First-principles data

OsY (P6_3/mmc) / optB88-vdW / volume: 23.5 Å³ per atom
Al2InP3 (I-4m2), +2% uniaxial strain along [001] / PET-OMat-S (machine-learned potential) / volume: 22.7 Å³ per atom
Ti4Ni4In2SbAs (I-4) / PET-OMat-S+D3(BJ) (machine-learned potential) / volume: 16.3 Å³ per atom
Cd2HgSe3 (Cc) / PET-OMat-S (machine-learned potential) / volume: 30.2 Å³ per atom
ZrLaMg6 (P4/mmm) / BLYP / volume: 24.7 Å³ per atom
Nb2Ca2O7 (C2/m) / PBEsol / volume: 15.8 Å³ per atom; vs experiment: Nb2Ca2O7 (Pna21): volume = 12.73 Å³/atom (293 K, diffraction)
CuMgSi (P4/nmm) / AM05 / volume: 15.7 Å³ per atom
Ir4YSr (F-43m) / mBEEF / volume: 17.9 Å³ per atom
Al7P2Bi3Sb2 (R3m) / HSE06 / volume: 27.7 Å³ per atom
LuTi2Co3 (P4/mmm) / r2SCAN / volume: 14.7 Å³ per atom
SrGeF6 (Fm-3m) / r2SCAN+rVV10+SOC / volume: 18.4 Å³ per atom
ZnPbSe2 (Pmn2_1) / r2SCAN / volume: 28.5 Å³ per atom
Sr5BaS2Se4 (C2/m) / r2SCAN / volume: 30.7 Å³ per atom
IrNaK2H6 (Fm-3m) / PBEsol / volume: 12.8 Å³ per atom
Ti3Se (Cmcm) / HSEsol / volume: 15.6 Å³ per atom
CdNi4Yb (F-43m) / rev-vdW-DF2 / volume: 13.8 Å³ per atom
CsK4CuO2Se (P4/mmm), -1.5% uniaxial strain along [001] / mBEEF / volume: 29.8 Å³ per atom
Li4RbCsP2 (Pmm2) / PBEsol / volume: 23.8 Å³ per atom
HgCu2GeSe2Te2 (Fmm2) / PET-OMAD-S (machine-learned potential) / volume: 25.4 Å³ per atom
GaAuTiSc (P4mm) / HSE12 / volume: 17.4 Å³ per atom
TlAlSc2 (Fm-3m) / r2SCAN / volume: 21.3 Å³ per atom
CaSb2SnO6 (R3) / r2SCAN (remark: doubtful) / volume: 16.5 Å³ per atom
TiSiO4 (I-4), -1.5% biaxial strain in the (001) plane / PBEsol (remark: doubtful: the cell's symmetry or starting geometry may have kept it from a lower structure) / volume: 20.3 Å³ per atom
Ga2In3P4As (Imm2), -0.5% biaxial strain in the (001) plane / PBEsol / volume: 23.6 Å³ per atom
Ga3In2N5 (I-4m2) / LDA / volume: 12.6 Å³ per atom
MgZn2BaSi2O8 (P-3) / CAM-B3LYP / volume: 11.7 Å³ per atom
V2SnPtS8 (P3m1) / rVV10 / volume: 19.9 Å³ per atom
Al2Pd2MgBa (P-3m1) / r2SCAN-L / volume: 22.3 Å³ per atom
GeSiO4 (Cmmm), +1.6% biaxial strain in the (010) plane / vdW-DF2 / volume: 9.5 Å³ per atom
WTi3N4 (P3m1) / MS0 / volume: 12.1 Å³ per atom
ZnMo2 (P-3m1) / SevenNet-l3i5 (machine-learned potential) / volume: 15.4 Å³ per atom
wurtzite ZnSe, +2% uniaxial strain along [1-100] / PBEsol / volume: 22.5 Å³ per atom; vs experiment: unstrained ZnSe (P63mc): volume = 22.39 Å³/atom (diffraction)